DFT results

Q: What does LDA (VWN) give for NaSbS2 in R-3m, #166 (remark: doubtful)?
A: The harmonic mean of the directional hole effective masses is 0.695 m0.

Q: What does CHGNet 0.3.0 (machine-learned potential) give for MgCdSSe in Pmm2 (+1% uniaxial strain along [010])?
A: The strain-induced change in total energy is 0.186 meV per atom and the uniaxial tensile stress (negative in compression) is 0.234 GPa.

Task: estimate the r2SCAN result for SnNb2CGe2 in I-4m2, #119 (remark: doubtful).
Answer: electronic DOS in a window of about ±0.2 eV centered on the Fermi energy 0.425 states/eV per atom

Task: estimate the r2SCAN result for Cs2Pb2ClBr5 in Fmm2, #42 ((010) plane strained biaxially by -2.4%).
Answer: me* 0.26 m0

Q: What does MACE-MPA-0 (machine-learned potential) give for TiO2-II in Pbcn, #60 (+0.5% [001] uniaxial strain)?
A: The atomic volume is 10.6 A^3/atom.
In experiments on unstrained TiO2 (P42/mnm), the volume is 10.41 Å³/atom (diffraction).

Q: What does PBE+D3(BJ) give for Au2AgIn2 in P3m1, #156 ((0001) plane strained biaxially by +4.5%)?
A: The lattice constant a is 3.182 Å, the unit cell dimension c is 23.22 Å, the density is 11.93 g/cm³, the avg. NN distance rNN is 2.887 Å, the minimum distance from Au to its nearest neighbors is 2.825 Å and the first-shell Au bond distance (max.) is 3.182 Å.

Task: estimate the SevenNet-l3i5 (machine-learned potential) result for WO3 in Pm-3m (-3% uniaxial strain along [001]).
Answer: atomic volume 14.0 A^3/atom
Experiment gives unstrained WO3 (P21/c) a volume of 13.24 Å³/atom (diffraction).

Q: What does PBE give for thortveitite-type Mg2As2O7 in C2/m (+1.5% biaxial strain in the (010) plane)?
A: The lattice constant a is 6.747 Å, the unit cell dimension b is 8.534 Å, the unit cell dimension c is 4.902 Å, the density is 3.758 g/cm³, the avg. NN distance rNN is 1.771 Å and the minimum distance from O to its nearest neighbors is 1.695 Å.
In the lab, Mg2As2O7 (C2/m) shows a = 6.567, b = 8.524, c = 4.739 Å (X-ray diffraction, on the paper's own axes). In the lab, unstrained Mg2As2O7 (thortveitite type, C2/m) shows a density of 4.004 g/cm³ (X-ray density).

Q: What does PBE+D3 give for SnSe2 in P63/mmc?
A: The electronic DOS in a window of about ±0.2 eV centered on the Fermi energy is 0.402 states/eV per atom.

Task: estimate the PBEsol result for Fe2Pt3Pd3 in P4mm, #99 (lattice parameters set to Fe2Pt3Ni3 values).
Answer: computed band gap 0.00 eV

Q: What does PBE+U give for SrCrGe2O7 in Cmcm, #63?
A: The largest atomic spin magnetic moment is 2.120 μB.

Task: estimate the PBEsol result for Ba2Hf7Se16 in R-3, #148.
Answer: harmonic mean of the directional hole effective masses 1.014 m0

Task: estimate the PBE result for a 2D form of MoTe2 (biaxial in-plane strain ε = +1.2%).
Answer: avg. NN distance rNN 2.738 Å, thickness t measured between outermost atomic centres 3.582 Å, minimum distance from Te to its nearest neighbors 2.738 Å and first-shell Te bond distance (max.) 2.738 Å

Task: estimate the SevenNet-l3i5 (machine-learned potential) result for BiRuO3 in R3c (-1.5% uniaxial strain along [0001]).
Answer: strain-induced change in total energy 0.586 meV per atom and uniaxial tensile stress (negative in compression) -1.025 GPa

Q: What does HSE06@PBE give for MgCdIn4Se8 in F-43m, #216?
A: The computed band gap is 1.24 eV.

Task: estimate the PBE result for AgMnAsS3 in Cc, #9 (lattice parameters set to AgHgAsS3 values).
Answer: largest atomic spin magnetic moment 4.244 μB

Task: estimate the rev-vdW-DF2 result for Sn4SSe2Te in Pm, #6 (lattice parameters set to Ge4SSe2Te values).
Answer: avg. NN distance rNN 2.710 Å and mean first-shell distance ⟨R⟩ for the Sn site 2.740 Å

Q: What does PBE give for NiAgCu2 in R-3m, #166?
A: The total magnetic moment per atom is 0.04 μB per atom.

Q: What does r2SCAN give for Ge3N4 in P31c, #159 ((0001) plane strained biaxially by -2.4%) (remark: without LO-TO splitting)?
A: The highest optical phonon frequency at Γ is 932 cm^-1.
When unstrained Ge3N4 (Fd-3m) is measured, the highest zone-centre phonon is 854 cm⁻¹ (polycrystal, Raman).

Q: What does PET-OMat-S (machine-learned potential) give for Co2PtNi2 in R3m, #160 ((0001) plane strained biaxially by +1.2%)?
A: The atomic volume is 12.3 A^3/atom.

Task: estimate the r2SCAN result for KAgCl2 in P-3m1, #164.
Answer: me* 0.39 m0

Q: What does revPBE+D3(BJ) give for InAl2As3 in P3m1, #156 ((0001) plane strained biaxially by -2%)?
A: The atomic volume is 23.9 A^3/atom.

Q: What does PBE give for Ga4NAs3 in Cmmm, #65?
A: The atomic volume is 17.4 A^3/atom.

Q: What does r2SCAN give for Hf5TiN6 in P4/mmm, #123?
A: The electronic DOS in a window of about ±0.4 eV centered on the Fermi energy is 0.323 states/eV per atom.

Task: estimate the PBEsol result for a 2D form of Sb2SeTe2 (biaxial in-plane strain ε = -3%) (remark: doubtful).
Answer: IP 4.60 eV

Task: estimate the PBE result for cubic perovskite CsHgF3 in Pm-3m, #221.
Answer: computed minimum direct energy gap 2.398 eV

Q: What does PET-OMat-S+D3(BJ) (machine-learned potential) give for zinc-blende ZnS in F-43m (-1.2% biaxial strain in the (001) plane)?
A: The atomic volume is 19.3 A^3/atom.
When unstrained ZnS (F-43m) is measured, the volume is 19.09 Å³/atom (diffraction).

Task: estimate the PBE0@PBE result for Ga6P2As3Sb in Cm (+6.75% shear strain between [100] and [010]) (remark: doubtful: a single step from semilocal orbitals may not be sound here).
Answer: computed minimum direct energy gap 1.083 eV

Task: estimate the rigid-ion Morse (force field) result for quartz (SiO2) in P3221, #154.
Answer: bulk modulus B 38 GPa
Experiment gives SiO2 (P3221) a bulk modulus of 36.4 GPa (quartz).

Task: estimate the GW (G₀W₀@PBE) result for SiGe in Pmma (+5.4% shear strain between [010] and [100]).
Answer: computed band gap 0.48 eV
When Si0.5Ge0.5 (alloy, amorphous) is measured, the optical gap is 1.45 eV (film, hydrogenated a-Si,Ge:H, about 50 at.% Ge, glow discharge, Tauc plot).

Task: estimate the PBEsol result for Ta4CN in P31m, #157 ((0001) plane strained biaxially by -1%).
Answer: strain perpendicular to the (0001) plane 0.784 %

Task: estimate the SevenNet-0 (machine-learned potential) result for Zr2TiGeO8 in Cm, #8 ((010) plane strained biaxially by -1.2%).
Answer: strain-induced change in total energy 3.484 meV per atom and average in-plane stress (σxx + σyy)/2 (tensile > 0) -3.470 GPa